compound  space group  system  functional  remark  atomic volume [Å³ per atom]  experiment
Heusler HfPd₂Sn  Fm-3m, cubic  +1.6% biaxial strain in the (001) plane  HSE06 hybrid DFT  -  18  -
LaAu₂ZnSn  F222, orthorhombic  -  r2SCAN meta-GGA  -  23  -
ScNaS₂  R-3m, rhombohedral  -  DFT (PBEsol)  -  24  -
Mg₂ZnO₃  P3m1, trigonal  at 12 GPa  SCAN  -  10  -
NaSrInF₆  P312, trigonal  -  optB88-vdW  -  16  -
Ag₄SnIn  P4/mmm, tetragonal  -  DFT (PBEsol)  -  19  -
ZnTlAlSe₃Te  P1, triclinic  -0.5% biaxial strain in the (001) plane  HSE06 hybrid DFT  -  28  -
K₂VBr₃F  Immm, orthorhombic  -  r2SCAN meta-GGA  not the ground state  27  -
SrAu₂Si₂  I4/mmm, tetragonal  -  r2SCAN meta-GGA  -  20  volume 19.36 Å³/atom (diffraction)
ordered Cs₀.₂₅K₀.₂₅Rb₀.₅MgBi  I4mm, tetragonal  -  r2SCAN+D3(BJ)-ATM+SOC  -  35  -
TiAl₄  R-3m, rhombohedral  -  optB88-vdW  -  17  -
tantalum monoarsenide  I4₁md, tetragonal  +1.5% uniaxial strain along [001]  AM05  -  17  -
CaRhNiSi₂  I-4m2, tetragonal  -1.2% uniaxial strain along [110]  HSEsol  -  15  -
spinel dimagnesium silicate  -  -1.5% uniaxial strain along [111]  PBEsol+D3(BJ)  -  9  unstrained Mg2SiO4 (Fd-3m): volume 9.36 Å³/atom (diffraction)
Zr₂MnCo₆Sn₃  Immm, orthorhombic  -  PET-OMat-S (machine-learned potential)  -  15  -
indium(III) phosphide  P4₂/mnm, tetragonal  -  r2SCAN meta-GGA  -  27  InP (F-43m): volume 25.03 Å³/atom (diffraction)
TaNb₃P₃N  Cm, monoclinic  -  HSE06 hybrid DFT  -  14  -
Ge₂BiGaTe₅  Cm, monoclinic  -  HSE06 hybrid DFT  -  32  -
niobium monophosphide  Cmcm, orthorhombic  -  vdW-DF3-opt2  -  15  -
LiAg2SbS4  I-4  -0.5% uniaxial strain along [110]  PET-OMat-S (machine-learned potential)  -  24  -
ordered In₀.₄Al₀.₆As  I-4m2, tetragonal  -  rVV10  -  26  -
ScLiO₂  R-3m, rhombohedral  -  DFT (PBEsol)  -  12  -
In5NAs4  R3m  -  PET-OMAD-S (machine-learned potential)  -  26  -
In₂Ga₃AlAs₆  Pmm2, orthorhombic  -  PET-MAD-S 1.6 (machine-learned potential)  -  25  -
ordered Mg₀.₅Cd₀.₅S₀.₇₅Te₀.₂₅  R3m, rhombohedral  -  r2SCAN meta-GGA  -  27  -
ordered Hf₀.₂₅Zr₀.₇₅VGe  I4mm, tetragonal  -  r2SCAN+D3(BJ)-ATM  -  17  -
TiTa₂Mo₆  P-31m, trigonal  -  r2SCAN meta-GGA  -  16  -
ZrAlSb₂  Amm2, orthorhombic  -  r2SCAN meta-GGA  -  23  -
ordered Sn₀.₃₇₅Si₀.₁₂₅Ge₀.₅  Amm2, orthorhombic  -  optB88-vdW  -  29  -
germanium oxide  P1, triclinic  -  r2SCAN meta-GGA  -  20  GeO2 (P42/mnm): volume 9.20 Å³/atom (diffraction)
Y2Zn6Mg  P-3m1  -  DFT (PBEsol)  -  18  -
ordered K₀.₅Rb₀.₅LiTe  P4mm, tetragonal  -  PET-OMAD-S (machine-learned potential)  -  30  -